First-principles data

| formula | symmetry | system | theory | volume [Å³ per atom] | observed |
|---|---|---|---|---|---|
| Cd2SbVO6 | Cmc2_1, no. 36 | - | PBE+U | 14.0 | - |
| Ta2RuFe | P4/mmm, no. 123 | - | PBEsol | 14.8 | - |
| LiCuS | F-43m, no. 216 | at 12 GPa | PBEsol | 12.2 | - |
| bismuth oxide | P-3m1, no. 164 | - | PET-OMAD-S (machine-learned potential) | 15.1 | Bi2O3 (P-421c): volume 16.88 Å³/atom (diffraction) |
| Sb2Se2Te | R-3m, no. 166 | +3% biaxial strain in the (0001) plane | PET-OMat-S+D3(BJ) (machine-learned potential) | 28.4 | unstrained Sb2Se2Te (R3m): volume 28.79 Å³/atom (diffraction) |
| Cd3STe2 | P3m1, no. 156 | - | PET-OMat-S (machine-learned potential) | 32.8 | - |
| Hf2N2O | C2/c, no. 15 | - | r2SCAN | 12.4 | - |
| As2P5Cl3 | Cm, no. 8 | - | PBE+D3(BJ) | 22.1 | - |
| MgSn3Zn2O6 | P3m1 | - | r2SCAN | 16.4 | - |
| Al3NAs2 | I-4m2, no. 119 | - | PBEsol | 17.7 | - |
| LuAP | Imma, no. 74 | - | PET-OMat-S (machine-learned potential) | 10.1 | - |
| CuMnF6 | P42nm | - | PBE+U | 12.4 | - |
| Mn2CoCuSb2 | P-4m2 | -1.5% biaxial strain in the (100) plane | PBEsol | 16.5 | - |
| Mn2OSe | P-4m2, no. 115 | -1% biaxial strain in the (001) plane | PBEsol | 15.6 | - |
| palladium monosilicide | P6_3/mmc, no. 194 | - | PET-OMAD-S (machine-learned potential) | 15.4 | PdSi (Pnma): volume 14.65 Å³/atom (diffraction) |
| θ-alumina | C2/m, no. 12 | -4.5% biaxial strain in the (001) plane | rigid-ion Morse (force field) | 8.5 | unstrained Al2O3 (C2/m): volume 9.37 Å³/atom (diffraction) |
| ordered Zn0.5Cd0.5Te | P4/mmm, no. 123 | - | PBEsol | 25.0 | - |
| orthorhombic zinc germanium nitride | - | -1.5% biaxial strain in the (001) plane | PBEsol | 11.1 | unstrained ZnGeN2 (Pna21): volume 11.40 Å³/atom (diffraction) |
| SiGa | Fm-3m | - | PBEsol | 17.3 | - |
| kesterite CZTSe | - | -1.5% biaxial strain in the (001) plane | PBEsol | 22.4 | unstrained Cu2ZnSnSe4 (I-42m): volume 22.93 Å³/atom (diffraction) |
| cubic cesium lead chloride | - | - | PBEsol | 35.4 | volume 35.22 Å³/atom (diffraction) |
| titanium dioxide | C2/c, no. 15 | - | rigid-ion Morse (force field) | 15.9 | TiO2 (P42/mnm): volume 10.38 Å³/atom (diffraction) |
| ordered TiSi0.5Ge1.5 | C2, no. 5 | - | PET-MAD-S 1.6 (machine-learned potential) | 15.4 | - |
| BaNi2As2 | C2/m | +2.4% biaxial strain in the (001) plane | PET-OMAD-S (machine-learned potential) | 19.9 | - |